Computed values

Ba2H3N3Sr4 (C2/m, no. 12), under biaxial strain of +1% in the (010) plane
functional: MS-PBEl
calculated VBM–CBM gap: 2.13 eV

Rb3AsS4 (I-43m)
functional: HSE
calculated VBM–CBM gap: 3.42 eV

Au2BaF2S2Sr (P4mm, no. 99)
functional: vdW-DF2
calculated VBM–CBM gap: 0.42 eV

H2ILi (P21/m, no. 11), (001) plane strained biaxially by +1.5%, remaining dimensions unchanged
functional: revPBE0
calculated VBM–CBM gap: 6.65 eV

C3HClS3 (P21/c)
functional: evGW0@r²SCAN
calculated VBM–CBM gap: 4.23 eV

Hf3Se2Te4 (P-3m1, no. 164)
functional: DFT-LDA
calculated VBM–CBM gap: 0.00 eV

Cl6K2NaY (R-3, no. 148), (0001) plane strained biaxially by +3%, remaining dimensions unchanged
functional: GGA-PBEsol
calculated VBM–CBM gap: 5.18 eV

CaI6K2Pb (Fm-3m, no. 225), lattice fixed to that of K2CaPbBr6
functional: HSE
calculated VBM–CBM gap: 3.82 eV

HgI (I4/mmm, no. 139)
functional: r²SCAN+D3(BJ)
calculated VBM–CBM gap: 1.76 eV
measured: band gap 2.37 eV (at 300 K, by optical absorption, on a single crystal)

Ag3AuInNi (P-6m2, no. 187)
functional: DFT-LDA
calculated VBM–CBM gap: 0.00 eV

CH3SiNO (Pnma), at 6 GPa
functional: HSE06+D3(BJ)
calculated VBM–CBM gap: 6.59 eV

C6H4ClNO (P21, no. 4)
functional: DD-r²SCANH
calculated VBM–CBM gap: 3.38 eV